1. CoNi2P2 (Cmcm): the learned potential PET-OMATPES, at its own relaxed structure and not DFT's equilibrium volume predicted by a machine-learned interatomic potential 12.22 A^3/atom, MLIP formation energy (MLIP-relaxed structures) -0.409 eV per atom, ML-potential decomposition energy (negative if stable, all structures relaxed with the same potential) 102 meV per atom
2. Ba2LaNiAs3 (Cmcm): the learned potential PET-OMATPES, at its own relaxed structure and not DFT's equilibrium volume predicted by a machine-learned interatomic potential 30.28 A^3/atom, MLIP formation energy (MLIP-relaxed structures) -1.202 eV per atom, ML-potential decomposition energy (negative if stable, all structures relaxed with the same potential) 123 meV per atom
3. rhombohedral YSeF (yttrium fluoroselenide) (#166): the learned potential PET-MAD, at its own relaxed structure and not DFT's equilibrium volume predicted by a machine-learned interatomic potential 21.23 A^3/atom, MLIP formation energy (MLIP-relaxed structures) -3.197 eV per atom, ML-potential decomposition energy (negative if stable, all structures relaxed with the same potential) 34 meV per atom [measured: YSeF (Pnma): volume = 21.28 Å³/atom (diffraction)]
4. trigonal W3Ge2 (#164): the learned potential PET-MAD, at its own relaxed structure and not DFT's equilibrium volume predicted by a machine-learned interatomic potential 19.62 A^3/atom, MLIP formation energy (MLIP-relaxed structures) 0.117 eV per atom, ML-potential decomposition energy (negative if stable, all structures relaxed with the same potential) 117 meV per atom